Calculated properties

Formula & Space group & Case & Method & Remark & Result & experiment \\
\hline
SrCo2ZrO6 & P4/mmm & at 6 GPa & GGA-PBE & doubtful & density of states N(E) averaged over approximately E$_{F}$ ± 0.2 eV 0.332 states/eV per atom & - \\
Mn$_{2}$AuPd & Pmmm, #47 & - & LDA (VWN) & - & net spin moment 0.00 μB per atom & - \\
TiNiAl$_{2}$ & Fm$\bar{3}$m, #225 & - & GGA-PBE & - & volume 14.2 Å^3/atom & - \\
PtCo$_{2}$Ni & P3m1, #156 & -0.8% uniaxial strain parallel to [1$\bar{1}$00] & GGA-PBEsol & - & net spin moment 1.10 μB per atom & - \\
BaGa$_{2}$ & P4/nmm, #129 & - & r²SCAN & - & bulk modulus B$_{0}$ 28 GPa & - \\
Na$_{3}$AuBr$_{4}$ & I4/mmm, #139 & - & PBE+D3 & doubtful: it includes the strain energy of another functional's geometry & ΔH$_{f}$ -1.30 eV atom⁻¹ & - \\
ordered GaP$_{0.5}$As$_{0.5}$ & R3m, #160 & - & GGA-PBEsol & - & unit-cell edge length a 3.923 Å; c-axis length 38.46 Å; mass per unit volume 4.767 g/cc; average distance from each atom to its closest neighbor 2.385 Å & - \\
Li2PdO2 & Immm & - & SevenNet-l3i5 (machine-learned potential) & - & volume 10.8 Å^3/atom & volume = 10.41 Å³/atom (diffraction) \\
HfTiAs$_{2}$Br$_{2}$ & - & nanosheet, both in-plane lattice constants changed by +2% & HSE & - & computed smallest direct gap 2.305 eV & - \\
rock salt lithium bromide & - & - & GGA-PBE & - & ε(0) 17.5 & static permittivity = 13.54 (NaCl structure, 350 K) \\
Sn$_{2}$Ge$_{2}$Se$_{5}$S$_{3}$ & - & nanosheet, both in-plane lattice constants changed by -1.2% & PET-MAD-S 1.6 (machine-learned potential) & - & energy difference ΔE with respect to the unstrained lattice 3.535 meV per atom; average in-plane stress σ$_{2D}$ (+ tensile, − compressive) -1.239 N/m & - \\
MnCuSSe & - & nanosheet & HSE & not the ground state & highest spin moment of any atom 4.121 μ_B & - \\
HfZrSe$_{2}$Te$_{2}$ & P2/m, #10 & -1.2% uniaxial strain parallel to [001] & r2SCAN+D3(BJ) & - & density of states N(E) averaged over approximately E$_{F}$ ± 0.2 eV 0.084 states/eV per atom; energy difference ΔE with respect to the unstrained lattice 1.224 meV per atom; tension-positive uniaxial stress -1.134 GPa & - \\
NbAs & I41md & - & DFT-LDA & - & volume 16.8 Å^3/atom & volume = 17.39 Å³/atom (diffraction) \\
MnFeNi$_{2}$ & Imm2, #44 & +0.5% biaxial strain parallel to (001) & GGA-PBEsol & - & volume 10.7 Å^3/atom & - \\
HfSi$_{3}$O$_{8}$ & C2/m, #12 & with the lattice vectors of GeSi$_{3}$O$_{8}$ & GGA-PBE & - & average distance from each atom to its closest neighbor 1.776 Å; Hf-site bond length averaged over the 6 nearest neighbours 1.994 Å & - \\
BaSrZr$_{2}$O$_{6}$ & Fm$\bar{3}$m, #225 & - & GGA-PBEsol & doubtful & direction-averaged hole mass m$_{h}$ (harmonic mean) 1.219 mₑ & - \\
Pb2ZrTiO6 & I4/m & +3% biaxial strain in the (001) plane & GGA-PBEsol & - & unit-cell edge length a 5.821 Å; c-axis length 7.950 Å; mass per unit volume 8.006 g/cc; average distance from each atom to its closest neighbor 2.124 Å; minimum first-shell distance around Pb 2.675 Å; longest Pb bond length in the first coordination shell 3.060 Å & - \\
Cd$_{2}$Zn$_{4}$S$_{3}$Te$_{3}$ & Cm, #8 & +3% biaxial strain parallel to (001) & Stillinger-Weber (force field) & - & energy difference ΔE with respect to the unstrained lattice 14.41 meV per atom; mean in-plane stress σ$_{∥}$ (positive = tensile) 2.917 GPa & - \\
PbZn$_{4}$Se$_{5}$ & I4/mmm, #139 & - & GGA-PBE & - & unit-cell edge length a 4.005 Å; c-axis length 27.22 Å; mass per unit volume 6.569 g/cc; average distance from each atom to its closest neighbor 2.627 Å; minimum first-shell distance around Pb 2.832 Å; longest Pb bond length in the first coordination shell 2.957 Å & - \\
Ru$_{2}$TiAl$_{3}$ & Pmmm, #47 & - & GGA-PBE & - & minimum optical phonon frequency ω$_{min}$ at the Γ point (imaginary modes negative) -125.7 cm^-1 & - \\
LiYHfZrO6 & I-4 & - & r²SCAN & - & computed smallest direct gap 4.566 eV & - \\
ordered HgS$_{0.5}$Se$_{0.5}$ & R$\bar{3}$m, #166 & with the lattice vectors of Pb$_{2}$SSe & GGA-PBEsol & - & density of states N(E) averaged over approximately E$_{F}$ ± 0.2 eV 0.641 states/eV per atom; mean Fermi velocity ⟨v$_{F}$⟩ 3.830 10⁵ m/s & - \\
L12 Pt$_{3}$In & Pm$\bar{3}$m, #221 & - & rSCAN & - & volume 16.2 Å^3/atom & volume = 15.86 Å³/atom (diffraction) \\
ordered Hg$_{0.5}$Zn$_{0.5}$Te & P3m1, #156 & - & DFT-LDA & - & computed smallest direct gap 0.159 eV & - \\
Ni3PtSi4 & Pm & +4.5% shear strain between [100] and [010] & GGA-PBE & - & density of states N(E) averaged over approximately E$_{F}$ ± 0.2 eV 0.307 states/eV per atom; energy difference ΔE with respect to the unstrained lattice 8.753 meV per atom; stress in shear 4.749 GPa & - \\
sodium lanthanum titanate & I$\bar{4}$2m, #121 & - & RPBE & doubtful: it includes the strain energy of another functional's geometry & ΔH$_{f}$ -2.85 eV atom⁻¹ & - \\
ferroelectric lithium metaniobate & - & -1.5% (10$\bar{1}$0) biaxial strain, out-of-plane dimension fixed & GGA-PBEsol & - & minimum optical phonon frequency ω$_{min}$ at the Γ point (imaginary modes negative) 154.2 cm^-1; average electronic part of the relative permittivity 5.564; direction-averaged n(0) 2.359 & unstrained LiNbO3 (R3c): electronic permittivity = 4.5 (single crystal, at 1060 nm, square of refractive index at 1.06 um), refractive index = 2.29 (single crystal, at 633 nm, listed as n0) \\
ordered Mg$_{0.5}$Zn$_{0.5}$O & Cm, #8 & -0.75% biaxial strain parallel to (001) & GGA-PBEsol & - & unit-cell edge length a 11.62 Å; cell parameter along the b axis 3.246 Å; c-axis length 5.641 Å; mass per unit volume 4.292 g/cc; average distance from each atom to its closest neighbor 1.964 Å; minimum first-shell distance around O 1.958 Å & - \\
Pr$_{3}$MnBi$_{5}$ & P6$_{3}$/mcm, #193 & - & GGA-PBE & - & ΔH$_{f}$ -0.55 eV atom⁻¹ & - \\
CuSn$_{4}$ & Ccce, #68 & +2% biaxial strain parallel to (001) & DFT-LDA & - & energy difference ΔE with respect to the unstrained lattice 7.048 meV per atom; mean in-plane stress σ$_{∥}$ (positive = tensile) 2.182 GPa & - \\
Rb2GeS3 & C2/m & -1% biaxial strain in the (100) plane & GGA-PBE & - & energy difference ΔE with respect to the unstrained lattice 1.065 meV per atom; mean in-plane stress σ$_{∥}$ (positive = tensile) -0.327 GPa & - \\